Formula  Space group  Case  Theory  Remark  Result  experiment
triclinic Hf7N4O8  P-1, no. 2  -  HSE06  -  calculated bandgap energy 3.92 eV  -
triclinic Co2O12U5  P-1, no. 2  -  r²SCAN+U  the magnetic order is undecided  total magnetic moment per atom 0.00 μ_B/atom  -
orthorhombic BiCaCs  Pnma, no. 62  -  r²SCAN+rVV10  -  bulk modulus B 22 GPa  -
monoclinic Al2Mg5Po3Se5  Cm, no. 8  -  HSE06  -  calculated smallest direct gap 2.48 eV  -
orthorhombic AuLiS  Fddd, no. 70  -  HSE06 with spin-orbit coupling  -  difference between the direct and fundamental band gaps (HSE06+SOC) 0.00 eV; HSE06 energy gap without minus with spin-orbit interaction 0.33 eV  -
cubic PbRaSe2  Fm-3m, no. 225  -  optB86b-vdW  -  volume per atom 29.7 A^3/atom  -
tetragonal HgPd  I41/amd, no. 141  -  r2SCAN  -  theoretical density 14.51 g/cm^3; energy relative to competing phases 82 meV/atom; cohesive energy 2.42 eV/atom; N(E_F) 0.35 per eV per atom  HgPd (potarite, tetragonal, P4/mmm): density 15.09 g/cm³ (from X-ray cell)
orthorhombic B2TiW  Amm2, no. 38  -  r2SCAN  -  shear modulus μ 239.6 GPa; Young's modulus 565 GPa  -
monoclinic Ga2P4Sr3  C2/c, no. 15  -  r2SCAN  -  ε_elec from r2SCAN 8.20  -
rhombohedral cesium lead fluoride  R3c, no. 161  -  HSE06  -  calculated bandgap energy 4.77 eV  -
BiOsSe  P21/c  -  r2SCAN  -  volume per atom 21.4 A^3/atom  -
La2MoO6  I-42m  -  HSE06  -  calculated smallest direct gap 5.14 eV  band gap 3.65 eV (powder, absorption edge from reflection spectrum)
monoclinic Ge2Na2O7Zr  C2/c, no. 15  -  PBEsol  -  formation enthalpy -2.23 eV/atom  -
LaCoSi  P4/nmm  -  r2SCAN  -  theoretical density 6.18 g/cm^3; energy relative to competing phases -68 meV/atom; cohesive energy 5.08 eV/atom; N(E_F) 0.27 per eV per atom  -
orthorhombic Cs2Se5  P212121, no. 19  non-spin-polarized  r²SCAN+rVV10  -  formation enthalpy -0.72 eV/atom  -
orthorhombic lutetium oxyiodide  Amm2, no. 38  -  r²SCAN+rVV10  -  theoretical density 7.39 g/cm^3; cohesive energy 5.87 eV/atom  -
monoclinic iron vanadate  P21/c, no. 14  -  r²SCAN+U  -  shear modulus μ 24 GPa; Young's modulus 62 GPa  -
BaB2C2  I4/mcm  no spin  r2SCAN  -  calculated smallest direct gap 0.30 eV  -
orthorhombic AsBeNi4  Pmc21, no. 26  -  r2SCAN  -  calculated bandgap energy 0.00 eV  -
KB3H8  Cmcm  -  r2SCAN  -  theoretical density 1.14 g/cm^3; energy relative to competing phases 56 meV/atom; cohesive energy 3.43 eV/atom  -
HgZr2O4F2  Imm2  -  r²SCANh  -  calculated smallest direct gap 4.96 eV; theoretical density 7.14 g/cm^3; energy relative to competing phases 39 meV/atom  -
AcCuSe2  P21/c  -  r2SCAN  -  formation enthalpy -1.54 eV/atom  -
monoclinic BRe3  C2/m, no. 12  -  r2SCAN  -  total magnetic moment per atom 0.00 μ_B/atom  -
LiMn2Ir4Ga  R-3m  -  r2SCAN  -  volume per atom 13.3 A^3/atom  -
cubic Al3InP4  P-43m, no. 215  -  HSEsol  -  calculated bandgap energy 2.29 eV  -
Pd2Au7In3  P4/mmm  -  r2SCAN  -  theoretical density 15.07 g/cm^3; energy relative to competing phases -19 meV/atom; cohesive energy 3.54 eV/atom; N(E_F) 0.24 per eV per atom  -
tetragonal RbTe4Y  P4/nbm, no. 125  -  r2SCAN  -  ε_elec from r2SCAN 8.83  -
BaGd2O4  Pnma  -  r2SCAN  -  volume per atom 16.1 A^3/atom  -
rhombohedral GaMn2Pd4Sb  R-3m, no. 166  -  r2SCAN  -  formation enthalpy -0.51 eV/atom  -
monoclinic Hf2O6Pu  P21/c, no. 14  -  HSE06  -  calculated bandgap energy 2.81 eV  -
Na4FeAu3O8  C2/m  -  r²SCAN+U  -  calculated bandgap energy 1.54 eV  -
PdTa2S6  C2/m  -  HSE06+D3  -  total magnetic moment per atom 0.00 μ_B/atom  -